First-principles data

r²SCAN run on ordered Sc0.5Al0.5N (space group P3m1), -2.4% biaxial strain in the (0001) plane, other dimensions held finished: computed energy gap = 3.32 eV
r²SCAN run on BeCdSe2 (space group I-42d) finished: one-third of the trace of the high-frequency dielectric tensor = 6.150, isotropically averaged refractive index n(λ → ∞) = 2.480, ne − no = -0.091
GGA-PBEsol run on YSn (space group P2_1/m) finished: mean density of states in a window of roughly ±0.4 eV centred on EF = 0.559 states/eV per atom
GGA-PBEsol run on rubidium chloride (space group P6_3/mmc) finished: atomic volume = 35.0 Å3/atom [lab value: RbCl (Fm-3m): volume 35.60 Å³/atom (diffraction)]
PET-MAD-S 1.6 (machine-learned potential) run on ZrAuAl (space group F-43m) finished: isotropic aggregate VP = 4.583 km/s, polycrystalline transverse sound velocity = 2.119 km/s, Debye temperature from elastic wave velocities = 258.4 K
r²SCAN run on Ta2TiC3 (space group I4/mmm) finished: elastic stiffness c33 = 635.5 GPa, elastic stiffness c44 = 201.1 GPa, νH = 0.208, isotropic aggregate VP = 7.358 km/s, polycrystalline transverse sound velocity = 4.468 km/s, Debye temperature from elastic wave velocities = 663.7 K
vdW-DF run on TaMn (space group Pm-3m) finished: computed energy gap = 0.00 eV
GGA-PBEsol run on CdS (space group R3m) finished: atomic volume = 24.7 Å3/atom [lab value: CdS (F-43m): volume 24.81 Å³/atom (diffraction)]